monoclinic nickel diphosphide (C2/c, no. 15)
functional: PET-OMAD-S (machine-learned potential)
volume: 14.4 A^3/atom
experiment: volume = 14.50 Å³/atom (diffraction)

monoclinic PbCdSn2Se4 (C2/m, no. 12)
functional: PBEsol
remark: without LO-TO splitting
highest phonon wavenumber at q = 0 (without LO–TO splitting): 149 cm⁻¹

cubic PdGa (P213, no. 198)
functional: r2SCAN
density: 9.923 g/cm3
mean nearest-neighbour distance: 2.542 angstrom
lattice parameter along the a axis: 4.904 angstrom
mean distance between the gallium site and the 7 closest atoms: 2.629 angstrom
experiment: a = 4.897 Å (295 K, Guinier powder X-ray diffraction)

LiZrPtIn (F-43m)
functional: HLE16
remark: doubtful
average ε∞: 24.08
isotropically averaged refractive index n(λ → ∞): 4.907